As4O2Se3S [Cm] by r2SCAN+D3(BJ) (remark: doubtful: the cell and its end members may not have kept one structure) -> alloy formation enthalpy from the C2/m parent compounds As2OS2 and As2OSe2 -1.167 meV atom⁻¹
Ca8Mg2Rh [C2/m] by r²SCAN -> formation energy per atom -0.10 eV atom⁻¹
Zr6O11 [Pmm2], Nb substitutional on Zr (Nb_{Zr}) (site 3 of 6), 16.7% Nb by PBEsol+DMFT -> max. long-lived d moment (PM state) 0.899 μB, maximum instantaneous local moment of a d shell 1.492 μB
ordered ZrI0.5Cl0.5Br2 [Amm2] by LDA (remark: doubtful: it includes the strain energy of another functional's geometry) -> formation energy per atom -1.70 eV atom⁻¹
Sr2Rh4NiSb3 [P-4m2], neutral Sr-on-Rh antisite (site 3 of 3), 30-atom cell, from the pure elements by GGA-PBEsol -> formation energy 1.61 eV
Al2SnWO8 [Cm], neutral native Al interstitial (Al_{i}), 36-atom cell by r2SCAN0 -> computed E_gap (HOMO-LUMO) 2.067 eV, net magnetic moment of the simulation cell (spin only) 1 μB, max. atomic spin moment ms 0.285 μB
Pt4Cu2Al9 [P3m1], neutral Al monovacancy (V_{Al}) (site 8 of 9), 45-atom cell, from the pure elements by MACE-MPA-0 (machine-learned potential) -> formation energy 1.97 eV
ordered Mg0.75Cd0.25Se [P-43m], Cu substitutional on Cd (Cu_{Cd}), 1 in 8 by GGA-PBEsol -> substitution energy 1.90 eV
NaLiTe (100) surface [P4/nmm], 11.2 Å film by PET-OMAD-S (machine-learned potential) -> specific surface energy 0.42 J/m^2
La2AsTe [P4/mmm], neutral As on the Te site (As_{Te}), 32-atom cell by r2SCAN+SOC -> D(E) averaged from about 0.4 eV below to about 0.4 eV above EF 0.407 states/eV per atom
LuH3 [P-3c1], neutral O interstitial, 24-atom cell, H-rich by HSE06 (remark: doubtful: it includes the strain energy of another functional's geometry) -> formation energy -2.93 eV
Sr2MgRh4Ge3 [C222], Al substitutional on Ge (Al_{Ge}) (4-fold site), 1 in 9 by PBEsol+DMFT -> max. long-lived d moment (PM state) 0.040 μB, maximum instantaneous local moment of a d shell 1.158 μB
K2HgSnTe4 [I-42m] by r²SCAN -> volume per atom 35.2 A^3/atom
CoAlGe [P4/nmm], (100) surface, 5.8 Å film by GGA-PBEsol -> magnetic moment 0.08 μ_B/atom
Ca2Ga2O5 [Ima2], Cd substituting for Ga (4-fold site), 25% Cd by TASK -> max. atomic spin moment ms 0.122 μB
Sc4Rh2CuZn [R-3m], (10-10) surface, 6.6 Å film by GGA-PBEsol -> workfunction 3.45 eV
InCr4NiSe8 [I-4m2], As substituting for Se (next to 3 Cr and 1 Ni), 1 in 16 by r²SCAN (remark: doubtful: the cell isn't fully relaxed) -> D(E) averaged from about 0.4 eV below to about 0.4 eV above EF 0.233 states/eV per atom, near-EF spin polarization -27.56 %, net magnetic moment of the simulation cell (spin only) 26.96 μB, max. atomic spin moment ms 3.099 μB
CeMnSi [P4/nmm] by GGA-PBEsol -> D(E) averaged from about 0.4 eV below to about 0.4 eV above EF 1.982 states/eV per atom
HfTiNbSi6 [Imm2], (110) surface, 4.6 Å film by GGA-PBEsol -> specific surface energy 1.66 J/m^2
BiSbSTe2 [P1], neutral Sb vacancy (3-fold site), 30-atom cell by LDA -> computed width of the largest electronic gap close to EF 0.330 eV, computed E_gap (HOMO-LUMO) 0.000 eV
Ta3ZnC2 [P63/mmc], Zr substitutional on Ta (Zr_{Ta}) (6-fold site), 1 in 24 by LDA (VWN) -> D(E) averaged from about 0.4 eV below to about 0.4 eV above EF 0.395 states/eV per atom
r-TiAl2, Mg substitutional on Ti (Mg_{Ti}), 25% Mg by LDA -> D(E) averaged from about 0.4 eV below to about 0.4 eV above EF 0.444 states/eV per atom
Ba2N (11-20) surface [R-3m], 9.9 Å film by GGA-PBEsol -> workfunction 2.18 eV
ordered TaW0.2Mo0.8 (110) surface [P4/mmm], 6.8 Å film by r²SCAN -> workfunction 4.75 eV
Pd3Au2Al [Cmmm], Zn substitutional on Pd (Zn_{Pd}) (13-fold site), 5.56% Zn by optB88-vdW -> D(E) averaged from about 0.4 eV below to about 0.4 eV above EF 0.302 states/eV per atom
MnSeTe [P3m1], nanosheet, 2 layers by rVV10 -> average nearest-neighbor distance ⟨dNN⟩ 2.579 Å, separation of the outermost nuclei along the surface normal 9.056 Å, average layer spacing d_avg 6.049 Å
ordered InP0.2As0.8 [I4/mmm] by GGA-PBEsol -> computed energy gap 0.00 eV
IrPt2CuAl8 [C222], neutral Pt monovacancy (V_{Pt}) (next to 8 Al and 2 Cu), 36-atom cell, from the pure elements by GGA-PBEsol -> formation energy 2.79 eV
Zr6AlTe2 [P31m], Se substitutional on Te (Se_{Te}), 1 in 6 by LDA -> D(E) averaged from about 0.4 eV below to about 0.4 eV above EF 0.760 states/eV per atom
LaYAgAl [P4mm], Pb substitutional on Al (Pb_{Al}), 1 in 8 by GGA-PBEsol -> D(E) averaged from about 0.4 eV below to about 0.4 eV above EF 0.731 states/eV per atom
delafossite ScCuO2 [R-3m], Mn substitutional on Sc (Mn_{Sc}), 1 in 13 by HSE06 -> computed width of the largest electronic gap close to EF 1.786 eV, computed E_gap (HOMO-LUMO) 1.553 eV, net magnetic moment of the simulation cell (spin only) 4 μB, max. atomic spin moment ms 3.825 μB [experimental value: undoped ScCuO2 (3-layer polytype, R-3m): optical gap = 3.88 eV (powder, UV-vis absorption spectra)]
VNICl3 [P-1], nanosheet, 2 layers by r2SCAN+rVV10 -> computed energy gap 1.34 eV